Calculated properties

Task: estimate the PBEsol0 result for SbPbAsO6 (No. 149).
Answer: calculated electronic band gap 3.8 eV

Q: What does PBE0 give for PbTl4Te3 (No. 140) ((001) in-plane biaxial strain of +2.25%, no out-of-plane cell relaxation)?
A: The calculated electronic band gap is 1.3 eV.
As measured, unstrained PbTl4Te3 (tetragonal, I4/mcm) has a band gap of 0.19 eV (single crystal, ellipsometry / UV-vis diffuse reflectance).

Task: estimate the DFT-PBEsol result for Fe5Co4Pd (P4/m) (-1.6% uniaxial strain along [110]).
Answer: calculated electronic band gap 0.0 eV

Task: estimate the PBE+D3(BJ) result for AlIn2Pd3I2 (No. 119).
Answer: calculated electronic band gap 0.0 eV

Q: What does PBE+D3(BJ) give for Bi2ZnBa2 (No. 72)?
A: The calculated electronic band gap is 0.0 eV.

Q: What does GW (G₀W₀@PBE) give for CaB2SnO6 (R-3) (at 12 GPa)?
A: The calculated electronic band gap is 7.0 eV.

Q: What does PBE+D3(BJ) give for Ga3TeSe2 (Cm)?
A: The calculated electronic band gap is 0.6 eV.

Task: estimate the DFT-PBEsol result for Al8CuRuIr2 (No. 65).
Answer: calculated electronic band gap 0.0 eV